r2SCAN meta-GGA run on LaAlO (P4/nmm), +1% biaxial strain in the (001) plane finished: volume = 22.9 Å3/atom
SevenNet-l3i5 (machine-learned potential) run on Mn2Fe5Pd3 (P2/m) finished: volume = 12.7 Å3/atom
MEAM (force field) run on Fe₃CoMn₂ (C2/m, No. 12) finished: volume = 11.8 Å3/atom
DFT-LDA run on Nb₄Co₃ (P6/mmm, No. 191) finished: volume = 13.8 Å3/atom
r2SCAN meta-GGA run on Zr₂Ta₃Cr (R3̄m, No. 166) finished: volume = 18.9 Å3/atom
DFT (PBEsol) run on YSc₂GaN₄ (P1, No. 1), P1 atomic arrangement with 54% mixed pairs (remark: doubtful: it relaxed to a cell whose proportions differ from the given one's by over 8%) finished: volume = 11.6 Å3/atom
PET-MAD-S 1.6+D3(BJ) (machine-learned potential) run on C20Cl14N4 (P-1), at 3 GPa finished: volume = 14.7 Å3/atom
r2SCAN meta-GGA run on HfWSi₂C₄ (P3m1, No. 156), P3m1 atomic arrangement with 10% mixed pairs finished: volume = 12.3 Å3/atom
mBEEF run on Ba₆SiGeO₂ (I4̄2m, No. 121), +3% axial strain in the [110] direction finished: volume = 31.5 Å3/atom
r2SCAN meta-GGA run on V₃B₄ (Immm, No. 71), +1.5% axial strain in the [001] direction finished: volume = 8.5 Å3/atom [experimental value: unstrained V3B4 (Immm): volume = 8.62 Å³/atom (295 K, diffraction)]
r2SCAN meta-GGA run on BaSrCdP2 (Cmc21) finished: volume = 28.7 Å3/atom
r2SCAN meta-GGA run on RaMgBiH (P3m1, No. 156) finished: volume = 28.5 Å3/atom